DFT results

r²SCAN predicts that Sr₂CuO₄ (#139) has a cell volume per atom of 13.0 Å3/atom.
r2SCAN+U predicts that spiroffite-type Co₂Te₃O₈ has a cell volume per atom of 14.7 Å3/atom.
r²SCAN predicts that Na₃OsO₄(OH)₂ (#11) has a cell volume per atom of 11.4 Å3/atom. When it is measured, the volume is 11.71 Å³/atom (293 K, diffraction).
r²SCAN predicts that BaScS₂F (#123) has a cell volume per atom of 21.6 Å3/atom.
r2SCAN+rVV10 gives zirconium phosphite (#164) a cell volume per atom of 12.3 Å3/atom. Experimentally, Zr(HPO3)2 (P-3m1) has a volume of 12.89 Å³/atom (diffraction).
r2SCAN+U gives MnIn₂F₆ (#2) a cell volume per atom of 13.8 Å3/atom.
r²SCAN gives LiNd₂HO₃ (#71) a cell volume per atom of 11.6 Å3/atom.
r2SCAN+rVV10 gives ZnInGaTe₄ (#82) a cell volume per atom of 31.6 Å3/atom.
r²SCAN gives ZnGa₂Se₂S₂ (#5) a cell volume per atom of 22.6 Å3/atom.
r²SCAN gives Cu2O (Pn-3m) a cell volume per atom of 12.8 Å3/atom. Experimentally, it has a volume of 12.96 Å³/atom (diffraction).
r²SCAN predicts that CaPt(BO₃)₂ (#148) has a cell volume per atom of 10.6 Å3/atom.
r²SCAN gives La₅Y₃O₁₂ (#24) a cell volume per atom of 17.1 Å3/atom.
r²SCAN gives Ag2MgSiS4 (I-42m) a cell volume per atom of 21.7 Å3/atom.
r²SCAN gives Cs2Cu3IrF12 (R-3m) a cell volume per atom of 16.1 Å3/atom.
r²SCAN gives NiAs-type NbS (P63/mmc) a cell volume per atom of 15.6 Å3/atom. Measurements on it find a volume of 15.42 Å³/atom (diffraction).
r²SCAN gives BaEu₂PtO₅ (#117) a cell volume per atom of 14.7 Å3/atom. Experimentally, it has a volume of 14.51 Å³/atom (diffraction).
r2SCAN+U predicts that cobalt(II) antimonate (#162) has a cell volume per atom of 11.6 Å3/atom. Experiment gives CoSb2O6 (P42/mnm) a volume of 11.14 Å³/atom (diffraction).
r2SCAN+rVV10 gives KNdTe2 (R-3m) a cell volume per atom of 36.9 Å3/atom. When it is measured, the volume is 36.97 Å³/atom (diffraction).
r2SCAN+U gives ZnMn3Fe8O16 (R3m) a cell volume per atom of 11.0 Å3/atom.
r2SCAN+rVV10 predicts that Mg(ClO₃)₂·2H₂O (#14) has a cell volume per atom of 10.7 Å3/atom.
r²SCAN predicts that pyrite iron disulphide has a cell volume per atom of 13.1 Å3/atom. As measured, it has a volume of 13.24 Å³/atom (diffraction).
r2SCAN+U gives NaNiAsO₄ (#148) a cell volume per atom of 13.4 Å3/atom.
r²SCAN predicts that spinel tricobalt tetraselenide (#227) has a cell volume per atom of 17.8 Å3/atom. Measurements on Co3Se4 (C2/m) find a volume of 16.40 Å³/atom (diffraction).
r²SCAN gives CuMnCr4S8 (F-43m) a cell volume per atom of 17.7 Å3/atom.